First-principles data

1. AlI3 (space group P21/c): r2SCANh calculated electronic band gap 4.3 eV
2. NaCl-type lanthanum nitride: PET-OMat (a learned potential that was trained on PBE), at its own relaxed structure and not DFT's mean atomic volume 19 Å^3/atom [expt.: volume 18.30 Å³/atom (diffraction)]
3. tetrapotassium hexaniobate (space group Pna2₁): HSE06 mean atomic volume 16 Å^3/atom [expt.: volume 15.55 Å³/atom (diffraction)]
4. AuTeI (space group P2₁/c): r2SCAN-L formation energy per atom -0.1 eV/atom
5. chalcopyrite cadmium germanium arsenide: PBE0 mean atomic volume 25 Å^3/atom
6. h-yttrium indium oxide: r2SCAN+D3 static dielectric constant ε0 12 [expt.: static permittivity 10 (295 K, impedance spectroscopy)]
7. titanium oxybromide (space group Pmmn): vdW-DF-cx net magnetic moment μ 0.0 μB per atom
8. orthorhombic cesium lead bromide: HSE06+D3, Reuss's bound, as under hydrostatic pressure bulk modulus B 18 GPa [expt.: bulk modulus 17.5 GPa (orthorhombic perovskite, 300 K, high-pressure synchrotron powder XRD)]
9. altaite (lead telluride): PBE0 (remark: negative for an imaginary frequency, though too near zero to be told from a real one; without LO-TO splitting) highest-frequency Γ mode without LO–TO splitting -14 cm⁻¹ [expt.: highest zone-centre phonon 31.69 cm⁻¹ (300 K, zone-centre TO phonon)]
10. Heusler MnRu₂Si: LAK mean atomic volume 13 Å^3/atom
11. L10 FePt (space group P4/mmm): r2SCAN0 (remark: in its own antiferromagnetic order) net magnetic moment μ 0.0 μB per atom [expt.: net moment 1.7 μB/atom]
12. blythite (Mn₅Si₃O₁₂): BLYP mean atomic volume 11 Å^3/atom [expt.: volume 10.40 Å³/atom (diffraction)]
13. InHg₇S₆Cl₅ (space group P-1): HSE06+D3 formation energy per atom -0.6 eV/atom
14. CsCl-type CuY: r2SCANh lattice parameter a 3.468 Å [expt.: a = 3.476 Å]
15. tetragonal bismuth chloride oxide (space group P4/nmm): PBE0 calculated direct band gap 4.96 eV [expt.: smallest direct gap 3.5 eV (298 K, optical absorption)]
16. CoBaF₄ (space group Cmc2₁): revPBE+D3 (remark: in its own antiferromagnetic order) net magnetic moment μ 0.0 μB per atom